Simulation summary

Formula	Space group	Case	Theory	Formation energy [eV/atom]	experimental value
rhombohedral Zn3Al2Se6	R3	-	r2SCAN+rVV10	-0.90	-
orthorhombic Mn5Ga	Cmmm	-	DFT-r2SCAN	-0.10	-
monoclinic AgCO2 (silver(I) oxalate)	P2_1/c	-	DFT-r2SCAN	-0.84	formation enthalpy = -337 kJ/mol, or -0.872 eV per atom
triclinic ordered AgGa0.875Al0.125SeS	P1	-	r2SCANh	-0.66	-
monoclinic Sr2Ti6O13	C2/m	-	r2SCAN+U	-3.33	-
monoclinic Ba8ZrW16O51(TeO3)7	Cm	-	DFT-r2SCAN	-2.36	-
BaAlH5	Pna21	-	DFT-r2SCAN	-0.44	-
MoMnAs2	P21/m	-	DFT-r2SCAN	-0.37	-
Ni3(O2)4	R-3	-	DFT-r2SCAN	-0.56	-
LaPd2Au	P4/mmm	-	DFT-r2SCAN	-0.74	-
rhombohedral NdRhBr	R-3m	-	rev-vdW-DF2	-1.21	-
monoclinic CsHgHF6	Cm	-	DFT-r2SCAN	-1.70	-
LaCo8Si5	Cm	no spin	DFT-r2SCAN	-0.37	-
wurtz-stannite Cu2CdSiS4	-	-	r2SCAN+rVV10	-0.65	-
orthorhombic Al2SnS4	Cccm	-	r2SCAN+rVV10	-1.02	-
monoclinic LiLa(CN2)2	P2_1/m	-	r2SCAN+rVV10	-0.91	-